First-principles data

formula  space group  case  expt.  theory  remark  result
tetragonal CdBa$_3$P$_2$O  P4/mmm  using the Ba$_3$ZnP$_2$O cell parameters  -  PBE0  -  calculated band gap 1.9 eV
trigonal SnGe$_4$Si  P3m1  -  -  rSCAN  -  calculated band gap 0.0 eV
tetragonal FeNaKF$_4$  I4mm  -  -  PET-OMat-S (machine-learned potential)  -  volume 16 Å³/atom
monoclinic Mn$_3$SSe$_2$  C2/m  -  -  MACE-MPA-0 (machine-learned potential)  -  volume 19 Å³/atom
tetragonal SnHfPb$_2$O$_6$  P4/mmm  -  -  PBE  doubtful: it includes the strain energy of another functional's geometry  formation energy -1.9 eV/atom
orthorhombic Zr$_2$NbPb$_3$O$_9$  Cmmm  at p = 12 GPa  -  SevenNet-l3i5 (machine-learned potential)  -  volume 14 Å³/atom
PtBi  P63/mmc  on the lattice of MnBi  unstrained PtBi (B8_1, P63/mmc): band gap 0 eV (a metal, no gap)  r²SCAN  -  calculated band gap 0.0 eV
tetragonal AgRbS  P4/nmm  -  -  HSE06+D3(BJ)  -  calculated band gap 1.7 eV
tetragonal NbRuSr$_2$O$_6$  P4/mbm  -  -  MACE-MPA-0 (machine-learned potential)  -  bulk modulus 143 GPa
orthorhombic TaZr$_2$HfO$_8$  Amm2  -  -  SevenNet-l3i5 (machine-learned potential)  without LO-TO splitting  highest zone-center phonon frequency 598 cm-1
monoclinic GaAlNSb  Pc  uniaxially strained by +1.5% along [001], zero transverse strain  -  PBE  -  density of states within about 0.4 eV of the Fermi level 0.106 states/eV per atom; energy relative to the unstrained cell 1.946 meV/atom; uniaxial stress, positive in tension 2.298 GPa
GeSi3C4  P3m1  +0.75% uniaxial strain along [0001]  -  GFN1-xTB (tight binding)  -  hole mass (harmonic mean over directions) 0.961 m_e; energy relative to the unstrained cell 0.819 meV/atom; uniaxial stress, positive in tension 2.977 GPa
cubic Cr$_4$ZnCoO$_8$  F$\bar{4}$3m  -  -  mBJ  -  largest spin moment on one atom 2.802 μB
alpha-lithium aluminium oxide  R$\bar{3}$m  -1.5% [0001] uniaxial strain  unstrained LiAlO2 (P41212): volume 10.43 Å³/atom (345 K, diffraction)  PET-OMat-S+D3(BJ) (machine-learned potential)  -  volume 8 Å³/atom
rhombohedral BaTiO3  R3m  -  volume 12.83 Å³/atom (diffraction)  r²SCAN  -  volume 13 Å³/atom
monoclinic AlGa$_2$InAs$_4$  Pm  -  -  SCAN  -  calculated band gap 0.8 eV
triclinic Ge$_5$SSe$_2$Te$_2$  P1  -  -  SevenNet-l3i5 (machine-learned potential)  -  transverse speed of sound in a polycrystal 1.556 km/s; elastic Debye temperature 175.5 K
monoclinic HgCdSn$_2$Te$_4$  Cm  -  -  PBEsol  -  calculated smallest direct gap 0.625 eV
O'3-sodium nickel dioxide  -  -  ordered moment 1 μB (monoclinic Jahn-Teller distorted layered structure, powder, for Ni, neutron diffraction)  revPBE+U  -  largest spin moment on one atom 1.203 μB
Ga2Al2AsSb3  R3m  -  -  PBEsol  without LO-TO splitting  highest zone-center phonon frequency 350 cm-1
triclinic Ni$_3$Fe$_2$Li$_5$O$_{10}$  P$\bar{1}$  -  -  PBE+U  -  formation energy -1.7 eV/atom
tetragonal SnTiCa$_2$O$_6$  P4/mmm  -  -  PBE  -  hole mass (harmonic mean over directions) 1.164 m_e
trigonal AlIn$_2$N$_2$As  P3m1  -  -  PBE  without LO-TO splitting  highest zone-center phonon frequency 575 cm-1
anhydrite (CaSO4)  Cmcm  -3% biaxial strain in the (010) plane  -  PBEsol  -  energy relative to the unstrained cell 12.30 meV/atom; mean in-plane stress, positive in tension -5.113 GPa
trigonal MgPb$_2$F$_6$  P$\bar{3}$m1  -  -  PBE  -  volume 16 Å³/atom
tetragonal Mo$_2$SrBaO$_6$  P4/mmm  biaxial ε$_∥$ = -1%, (110) plane  -  PBEsol  -  lattice constant a 3.985 Å; lattice constant c 7.892 Å; density 6.796 g/cm³; mean distance to the nearest neighbour 2.136 Å; shortest distance from O to its first shell of neighbours 1.945 Å; longest distance from O to its first shell of neighbours 2.001 Å
trigonal Ni$_9$PtFeMn  P3m1  -  -  PBE  -  net magnetic moment 1.0 μB/atom
Mo6AgS8  R-3  -0.75% uniaxial strain along [1-100]  -  GFN1-xTB (tight binding)  doubtful: the cells may differ in a second way, such as a distortion that only some of them made, so their differences needn't come from the stated change  volume 19 Å³/atom
In4TeSe2S  R3m  -  -  LDA  doubtful: it includes the strain energy of another functional's geometry  formation energy -0.4 eV/atom
cubic HgRbF$_3$  Pm$\bar{3}$m  (001) plane strained biaxially by +3%, remaining dimensions unchanged  -  HSE06@PBE  -  calculated band gap 2.4 eV
hafnium zirconate  -  2D form, +2% in-plane uniaxial strain perpendicular to the shortest lattice vector  -  GLLB-SC  -  calculated band gap 7.6 eV
orthorhombic Nb$_2$TaCN$_2$  Imm2  -  -  r²SCAN  -  density of states within about 0.2 eV of the Fermi level 0.264 states/eV per atom